Calculated properties

| compound | space group | case | method | remark | result | expt. |
|---|---|---|---|---|---|---|
| SrCuIrGe₂ | I-4m2 | - | vdW-DF-cx | - | electronic DOS in a window of about ±0.2 eV centered on the Fermi energy 0.511 states/eV per atom | - |
| Sr₂CuSi | Amm2 | - | MACE-MPA-0 (machine-learned potential) | - | volume per atom 28.8 Å³/atom | - |
| Cs₂KAt₃ | P-3m1 | on the lattice of Rb2KAt3 | WC | - | calculated band gap 3.10 eV | - |
| NaAlTe₂ | I-42d | - | revM06 | doubtful: it relaxed to a cell whose proportions differ from the given one's by over 8% | calculated band gap 4.43 eV | - |
| CsGeTeS2 | P1 | on the lattice of CsSnTeS2 | r2SCAN | without LO-TO splitting | highest-frequency Γ mode without LO–TO splitting 439 1/cm | - |
| YScAl₂N₄ | C2/m | - | r2SCAN | - | calculated density 4.721 g/cm3; average nearest-neighbor distance ⟨dNN⟩ 2.105 angstrom; lattice parameter along the a axis 10.18 angstrom; b lattice parameter 3.084 angstrom; lattice parameter c 5.532 angstrom; cell angle beta (conventional cell) 98.81 ° | - |
| LaThN₂I | P2₁/m | - | HISS+SOC | - | compression modulus 50 GPa | - |
| cadmium telluride | - | +1.12% shear strain between [001] and [110] | r2SCAN | without LO-TO splitting | highest-frequency Γ mode without LO–TO splitting 136 1/cm | unstrained CdTe (F-43m): highest zone-centre phonon 141 cm⁻¹ (Raman scattering) |